DFT results

crystal & space group & case & experiment & method & remark & result \\
\hline
α-titanium & - & - & volume 17.66 Å³/atom (diffraction) & DFT (PBEsol) & - & volume per atom 16.8 Å3/atom \\
ZrPCl & P3m1 & ε_biax = +1.6% in the (0001) plane & - & DFT-LDA & - & strain-induced change in total energy 4.637 meV/atom; half-trace of the in-plane stress tensor (compression negative) 2.060 GPa \\
NaNbS2 & P63/mmc & -1.5% biaxial strain in the (10-10) plane & unstrained NaNbS2 (P63/mmc): volume 17.81 Å³/atom (diffraction) & DFT (PBE) & - & volume per atom 17.7 Å3/atom \\
WMoSe2Te2 & P3m1 & ε_biax = +3% in the (0001) plane, all other strains zero & - & HSE06 hybrid DFT & - & calculated electronic band gap 0.71 eV \\
C54 titanium digermanide & Fddd & - & volume 15.97 Å³/atom (diffraction) & DFT (PBE) & - & volume per atom 16.2 Å3/atom \\
lead(II) oxide & - & atomically thin sheet, uniaxial strain of +2.4% in the sheet plane, transverse to the shortest primitive vector, no Poisson relaxation & - & r2SCAN meta-GGA & - & average electron effective mass 0.44 m_e \\
GeSi5 & P3m1 & ε_biax = +1.5% in the (0001) plane & - & DFT (PBEsol) & - & frequency of the lowest Γ-point optical mode (negative values denote imaginary frequencies) 81.56 cm-1 \\
In5GaAs6 & P3m1 & - & - & DFT (PBE) & - & calculated electronic band gap 0.00 eV \\
μ-Nb7Co6 & - & ε_biax = +2% in the (0001) plane & - & PET-MAD-S 1.6 (machine-learned potential) & - & strain-induced change in total energy 11.29 meV/atom; half-trace of the in-plane stress tensor (compression negative) 6.249 GPa \\
Ta3Nb4N7 & C2/m & under 1.5 GPa pressure & - & DFT (PBEsol) & - & volume per atom 10.5 Å3/atom \\
Zn2SSe & P3m1 & +1.6% biaxial strain in the (0001) plane, other dimensions held & - & r2SCAN meta-GGA & - & calculated direct band gap 1.983 eV \\
HfTa2S5Se & P3m1 & - & - & r2SCAN+rVV10 & doubtful: it includes the strain energy of another functional's geometry & ΔH_f -1.37 eV/atom \\